DFT results

Experiment gives SrSO4 (Pnma) a volume of 12.79 Å³/atom (diffraction). BEEF-vdW gives celestite (SrSO4) a mean atomic volume of 13.7 Å³/atom.
HSE06+D3 gives α-GeSe (Pnma, No. 62) (remark: D3 may have made this false) an ion-clamped dielectric constant of 12.9.